Computed values

When HfMgAs2 (R-3m) is calculated with DFT-HSE06, the calculated E_g is 0.00 eV. We ran PBE0 on SnSi7 (I-42m) and found that its calculated E_g is 1.62 eV. When Mg2ZnCdPt2O8 (Imm2) is calculated with DFT-HSE06, the lattice constant a is 6.027 angstrom, the unit cell dimension b is 6.189 angstrom, the c is 8.677 angstrom, the calculated density is 7.640 g/cm³ and the average distance from each atom to its closest neighbor is 2.003 angstrom. We ran HISS+SOC on Al4Cu2AgIr (P3m1) and found that its calculated E_g is 0.00 eV. When Sn3Ca2O8 (C2/m) (at 15 GPa) is calculated with HSE06+BSE, the refractive index at 589 nm including excitonic effects is 1.925. When Ni2VTiSi4 (P4/mmm) is calculated with DFT-HSE06, the V/N is 12.1 Å³/atom. We ran DFT-r2SCAN on Zr4CO3 (P2/m) (on the lattice of Zr4CN3) and found that its average distance from each atom to its closest neighbor is 2.285 angstrom and its O-site bond length averaged over the 6 nearest neighbours is 2.323 angstrom. We ran DFT-PBEsol on Al3Au2Sr (P6/mmm) (remark: without LO-TO splitting) and found that its highest phonon wavenumber at q = 0 (without LO–TO splitting) is 357 1/cm. When Sn2V5Hf (P-4m2) is calculated with MS-B86bl, the density of states within about 0.2 eV of the Fermi energy is 1.190 states/eV per atom. We ran PET-MAD-S 1.6+D3(BJ) (machine-learned potential) on ScInGa2N4 (P2/m) (+2% uniaxial strain along [001]) and found that its V/N is 10.6 Å³/atom. When GaTlCl2F4 (C2/m) is calculated with BLYP, the calculated E_g is 0.63 eV. When Sn7Si5C2 (R3m) is calculated with SevenNet-l3i5 (machine-learned potential) (remark: doubtful: it relaxed to a cell whose proportions differ from the given one's by over 8%), the E_f is 0.45 eV atom⁻¹. When Rh3Ca2As (R-3m) is calculated with DFT-PBEsol, the second-order elastic constant C33 is 228.7 GPa, the second-order elastic constant C44 is 35.72 GPa, the Poisson's ratio ν_H in the Hill approximation is 0.321, the v_L (polycrystal) is 5.182 km s⁻¹, the polycrystalline transverse sound velocity is 2.661 km s⁻¹ and the Θ_D (elastic) is 344.1 K. We ran r2SCAN+D4 on ZnMg3Cd2S6 (Cm) and found that its directionally averaged hole effective mass (harmonic mean) is 0.622 mₑ. We ran DFT-r2SCAN on ZrIr2Zn (P4/mmm) (+1.5% biaxial strain in the (110) plane, other dimensions held) (remark: without LO-TO splitting) and found that its highest phonon wavenumber at q = 0 (without LO–TO splitting) is 211 1/cm. We ran DFT-PBEsol on Y2SrSe4 (Fd-3m) and found that its calculated E_g is 2.09 eV. When B19 PdTi (Pmma) (+1.2% biaxial strain in the (100) plane) is calculated with DFT-r2SCAN, the V/N is 15.6 Å³/atom. Experiment gives unstrained PdTi (Pm-3m) a volume of 16.08 Å³/atom (diffraction). We ran r2SCAN+D3(BJ)-ATM on ruthenium monoboride (I41md) and found that its ρλ figure of merit for basal-plane transport is 9.716 10⁻¹⁶ Ω m² and its ρλ figure of merit for c-axis transport is 10.10 10⁻¹⁶ Ω m². When Sn2Ge3 (C2/m) is calculated with DFT-HSE06, the E_f is 0.05 eV atom⁻¹. We ran PBEsol+D3(BJ) on TlCaO6Cl (P312) (remark: doubtful) and found that its mean electronic dielectric constant ε_∞ is 4.471 and its mean long-wavelength refractive index is 2.115. When MgK2GeSe2S2 (C2) is calculated with vdW-DF2, the alloy formation enthalpy from the I-42m parent compounds K2MgGeSe4 and K2MgGeS4 is 6.576 meV/atom. We ran PET-OMAD-S (machine-learned potential) on cesium zirconium chloride (P-3m1) (+1% uniaxial strain along [1-100]) and found that its lowest Γ-point phonon frequency excluding acoustic modes (imaginary reported as negative) is 41.44 1/cm. We ran PET-OMAD-S (machine-learned potential) on Ga2InSb3 (C2/m) (remark: without LO-TO splitting) and found that its highest phonon wavenumber at q = 0 (without LO–TO splitting) is 228 1/cm. We ran DFT-r2SCAN on Tl2LaAcSe2S2 (P2/m) (+1.5% shear strain between [010] and [100]) (remark: without LO-TO splitting) and found that its highest phonon wavenumber at q = 0 (without LO–TO splitting) is 226 1/cm.